{"formula": "Ti4SnSiC2", "sg": "P-6m2", "case": "+0.5% uniaxial strain along [11-20]", "xc": "r²SCAN", "lattice constant a [Å]": 3.112, "lattice constant c [Å]": 13.22, "density [g/cm³]": 5.407, "mean distance to the nearest neighbour [Å]": 2.296, "shortest distance from Sn to its first shell of neighbours [Å]": 2.948, "longest distance from Sn to its first shell of neighbours [Å]": 3.127}
{"formula": "In2GaBNP3", "sg": "P1", "case": "biaxially strained by -1% in the (010) plane", "xc": "HSE", "lattice constant a [Å]": 5.221, "lattice constant b [Å]": 5.322, "lattice constant c [Å]": 6.062, "density [g/cm³]": 5.034, "mean distance to the nearest neighbour [Å]": 1.951, "shortest distance from In to its first shell of neighbours [Å]": 2.199}
{"formula": "CaLaSe2", "sg": "P4/mmm", "case": "-1.5% biaxial strain in the (001) plane", "xc": "r²SCAN", "lattice constant a [Å]": 4.201, "lattice constant c [Å]": 6.067, "density [g/cm³]": 5.225, "mean distance to the nearest neighbour [Å]": 2.971, "shortest distance from Ca to its first shell of neighbours [Å]": 2.971, "longest distance from Ca to its first shell of neighbours [Å]": 3.034}
{"formula": "Heusler TiCo2Al", "sg": "Fm-3m", "experiment": "a = 5.847 Å (L2_1 (Heusler))", "xc": "r²SCAN", "lattice constant a [Å]": 5.799, "density [g/cm³]": 6.563, "mean distance to the nearest neighbour [Å]": 2.511}
{"formula": "Sc3Y2Ga2N7", "sg": "R3m", "case": "under 6 GPa", "xc": "r²SCAN", "lattice constant a [Å]": 3.206, "lattice constant c [Å]": 53.93, "density [g/cm³]": 5.708, "mean distance to the nearest neighbour [Å]": 2.230, "shortest distance from Y to its first shell of neighbours [Å]": 2.329, "longest distance from Y to its first shell of neighbours [Å]": 2.354}
{"formula": "Ti6Co5Ir", "sg": "Immm", "xc": "GGA-PBEsol", "lattice constant a [Å]": 4.207, "lattice constant b [Å]": 5.935, "lattice constant c [Å]": 12.60, "density [g/cm³]": 8.169, "mean distance to the nearest neighbour [Å]": 2.548, "shortest distance from Ir to its first shell of neighbours [Å]": 2.601}
{"formula": "AgAuNiSn", "sg": "P3m1", "case": "under 10 GPa", "xc": "r²SCAN", "lattice constant a [Å]": 2.998, "lattice constant c [Å]": 8.297, "density [g/cm³]": 12.40, "mean distance to the nearest neighbour [Å]": 2.610, "shortest distance from Sn to its first shell of neighbours [Å]": 2.501, "longest distance from Sn to its first shell of neighbours [Å]": 2.501}
{"formula": "Y2Cr2C3", "sg": "C2/m", "xc": "r²SCAN", "lattice constant a [Å]": 10.38, "lattice constant b [Å]": 3.378, "lattice constant c [Å]": 5.548, "density [g/cm³]": 5.635, "mean distance to the nearest neighbour [Å]": 2.071, "β of the conventional cell [°]": 105.6}
{"formula": "LiIO3", "sg": "P63", "case": "+2% uniaxial strain along [0001]", "experiment": "unstrained LiIO3 (P63): density = 4.502 g/cm³ (305 K); unstrained LiIO3 (α, P63): a = 5.481, c = 5.171 Å (single crystal)", "xc": "GGA-PBEsol", "lattice constant a [Å]": 5.395, "lattice constant c [Å]": 5.164, "density [g/cm³]": 4.641, "mean distance to the nearest neighbour [Å]": 1.881, "shortest distance from I to its first shell of neighbours [Å]": 1.832, "longest distance from I to its first shell of neighbours [Å]": 1.832}
{"formula": "Mg3BN3", "sg": "P4/mmm", "case": "uniaxially strained by +1% along [001]", "experiment": "Mg3BN3 (hexagonal, Mg3BN3(I), low-pressure phase, P63/mmc): density = 2.39 g/cm³", "xc": "HSE", "lattice constant a [Å]": 3.071, "lattice constant c [Å]": 7.938, "density [g/cm³]": 2.788, "mean distance to the nearest neighbour [Å]": 1.756, "shortest distance from N to its first shell of neighbours [Å]": 1.340, "longest distance from N to its first shell of neighbours [Å]": 2.172}
{"formula": "Y3Ir2AgIn3", "sg": "P-62m", "case": "at 4 GPa", "xc": "r²SCAN", "lattice constant a [Å]": 7.586, "lattice constant c [Å]": 3.790, "density [g/cm³]": 9.701, "mean distance to the nearest neighbour [Å]": 2.848, "shortest distance from Y to its first shell of neighbours [Å]": 2.973, "longest distance from Y to its first shell of neighbours [Å]": 3.334}
{"formula": "C14H8N2Se3", "sg": "Pca21", "case": "under 2 GPa", "experiment": "C14H8N2Se3 (Pca21): a = 16.166, b = 12.751, c = 6.638 Å (296 K, diffraction, on the paper's own axes)", "xc": "HSE06+D3", "lattice constant a [Å]": 15.18, "lattice constant b [Å]": 12.43, "lattice constant c [Å]": 6.308, "density [g/cm³]": 2.462, "mean distance to the nearest neighbour [Å]": 1.242, "shortest distance from N to its first shell of neighbours [Å]": 1.324}
{"formula": "Ga3Al2N4P", "sg": "R3m", "case": "under 3 GPa", "xc": "r²SCAN", "lattice constant a [Å]": 3.239, "lattice constant c [Å]": 40.54, "density [g/cm³]": 4.734, "mean distance to the nearest neighbour [Å]": 1.948, "shortest distance from N to its first shell of neighbours [Å]": 1.882, "longest distance from N to its first shell of neighbours [Å]": 1.975}
{"formula": "Tb2O3", "sg": "P-3m1", "experiment": "Tb2O3 (Ia-3): density = 7.87 g/cm³", "xc": "GGA-PBEsol", "lattice constant a [Å]": 3.668, "lattice constant c [Å]": 5.765, "density [g/cm³]": 9.041, "mean distance to the nearest neighbour [Å]": 2.275, "shortest distance from Tb to its first shell of neighbours [Å]": 2.206, "longest distance from Tb to its first shell of neighbours [Å]": 2.549}
{"formula": "Hf2Ti2In2AlGa", "sg": "Pmm2", "xc": "r²SCAN", "lattice constant a [Å]": 2.979, "lattice constant b [Å]": 11.89, "lattice constant c [Å]": 8.395, "density [g/cm³]": 8.699, "mean distance to the nearest neighbour [Å]": 2.851}
{"formula": "Li4Eu4GaSn3", "sg": "P63mc", "xc": "PBE+U", "lattice constant a [Å]": 9.823, "lattice constant c [Å]": 7.812}
{"formula": "ε-MoO3", "experiment": "a = 3.954, b = 3.687, c = 7.095 Å (on the paper's own axes); MoO3 (molybdite, orthorhombic, Pnma): density = 4.692 g/cm³ (294 K)", "xc": "r2SCAN+rVV10", "lattice constant a [Å]": 3.902, "lattice constant b [Å]": 3.687, "lattice constant c [Å]": 7.038, "density [g/cm³]": 4.858, "mean distance to the nearest neighbour [Å]": 1.760, "β of the conventional cell [°]": 103.6}
{"formula": "La2Pd3PtAgGa3", "sg": "Cm", "case": "biaxially strained by -3% in the (001) plane", "xc": "GGA-PBEsol", "lattice constant a [Å]": 7.930, "lattice constant b [Å]": 7.989, "lattice constant c [Å]": 12.53, "density [g/cm³]": 9.787, "mean distance to the nearest neighbour [Å]": 2.653, "shortest distance from Pt to its first shell of neighbours [Å]": 2.494}
{"formula": "Cd2HgZnSe4", "sg": "Amm2", "xc": "HSE", "lattice constant a [Å]": 4.268, "lattice constant b [Å]": 8.547, "lattice constant c [Å]": 12.11, "density [g/cm³]": 6.067, "mean distance to the nearest neighbour [Å]": 2.571}
{"formula": "Co2Ni3Pt5Cu6", "sg": "P1", "case": "P1 atomic arrangement with 59% mixed pairs", "xc": "r²SCAN", "lattice constant a [Å]": 4.547, "lattice constant b [Å]": 5.347, "lattice constant c [Å]": 9.178, "density [g/cm³]": 13.52, "mean distance to the nearest neighbour [Å]": 2.536}
{"formula": "MgRuIrSn", "sg": "F-43m", "xc": "r²SCAN", "lattice constant a [Å]": 6.292, "density [g/cm³]": 11.64, "mean distance to the nearest neighbour [Å]": 2.724}
{"formula": "Ag2ZnSiSe2Te2", "sg": "C2", "xc": "r²SCAN", "lattice constant a [Å]": 13.93, "lattice constant b [Å]": 5.828, "lattice constant c [Å]": 5.787, "density [g/cm³]": 5.581, "mean distance to the nearest neighbour [Å]": 2.476, "β of the conventional cell [°]": 113.8}
{"formula": "SrAg2GeS3Se", "sg": "P1", "xc": "HSE", "lattice constant a [Å]": 6.251, "lattice constant b [Å]": 6.277, "lattice constant c [Å]": 6.266, "density [g/cm³]": 4.838, "mean distance to the nearest neighbour [Å]": 2.421}
{"formula": "Ag4Mg5Tl", "sg": "P4/mmm", "case": "+3% biaxial strain in the (001) plane", "xc": "r²SCAN", "lattice constant a [Å]": 3.389, "lattice constant c [Å]": 16.98, "density [g/cm³]": 6.447, "mean distance to the nearest neighbour [Å]": 2.909, "shortest distance from Mg to its first shell of neighbours [Å]": 2.875, "longest distance from Mg to its first shell of neighbours [Å]": 3.389}